MnBO₃ in #148 / r²SCAN+U+rVV10 / volume: 9 Å³ per atom
LiHSe in Ama2 / r²SCAN+rVV10 / computed energy gap: 3.1 eV
Na₃Cu₇S₇ in #160 / PBEsol / total magnetic moment per atom: 0.0 μB/atom
antifluorite lithium sulphide / PBE / incompressibility: 41 GPa; vs observed: bulk modulus 52 GPa
FeCoRhZn in #216 / r2SCAN / crystal density: 9.45 g/cm3 / energy relative to competing phases: 104 meV atom⁻¹ / cohesive energy Ec: 4.30 eV per atom / density of states at the Fermi level: 0.50 per eV per atom
Ba₃P₁₄ in #155 / r²SCAN+rVV10 / volume: 26 Å³ per atom; vs observed: Ba3P14 (P21/c): volume 24.94 Å³/atom (diffraction)
RbNi3O6 in C2/m / r2SCAN / E_f: -1.2 eV per atom
RbCuRu₂O₆ in #2 / r²SCAN+rVV10 / computed energy gap: 0.1 eV
NaCaLuF6 in P3 / PBE0 / E_f: -3.9 eV per atom
Ni2O3 in R-3 / HSE06 / computed minimum direct energy gap: 2.52 eV / crystal density: 6.09 g/cm3; vs observed: Ni2O3 (phase not stated): density 4.83 g/cm³
In4BrCl3 in R3 / r²SCAN+rVV10 / volume: 30 Å³ per atom
BaSr₂Hf₂O₇ in #139 / PBE0 / computed minimum direct energy gap: 6.13 eV / crystal density: 7.22 g/cm3 / energy relative to competing phases: 12 meV atom⁻¹
Ra₁₁Sb₄Se₅ in #12 / r2SCAN / volume: 46 Å³ per atom
Cs2LiScI6 in Fm-3m / DD-r²SCANH with spin-orbit coupling / excess of the smallest direct bandgap over the fundamental bandgap at the DD-r2SCANH level: 0.00 eV
CrRuSbO₆ in #102 / r²SCAN+U / computed energy gap: 0.6 eV
HfWN₃ in #63 / r2SCAN / crystal density: 12.74 g/cm3 / cohesive energy Ec: 6.84 eV per atom / density of states at the Fermi level: 0.248 per eV per atom